Formula & Space group & System & Method & Remark & Workfunction [eV] & measured \\
\hline
MnP-type PtSi(100) surface & - & d_slab = 11.2 Å & vdW-DF-cx & - & 5.0 & PtSi (Pnma): work function 5.4 eV (300 K) \\
WReSe4 & Cm & sheet, 1 layer & PBE+SOC & - & 4.2 & - \\
PdPtTe2(010) surface & P21/m, #11 & d_slab = 8.0 Å & GGA-PBE & - & 4.6 & - \\
NaO4TiW & P3m1, #156 & sheet, N = 2 layers & PBE+D3(BJ) & doubtful & 6.6 & - \\
NbWSe4 & Cm & sheet, 1 layer & rev-vdW-DF2 & - & 5.6 & - \\
Pd2Au3 & C2/m & (100) surface, 8.1 Å film & rev-vdW-DF2 & - & 5.3 & - \\
Li2AgSn & Fm-3m & (110) surface, 6.7 Å film & LDA & - & 4.1 & - \\
Td-Te2W & - & sheet, 1-layer slab & r²SCAN & doubtful & 4.4 & Te2W (Pmn21): work function 4.9 eV ((001) face, laser ARPES) \\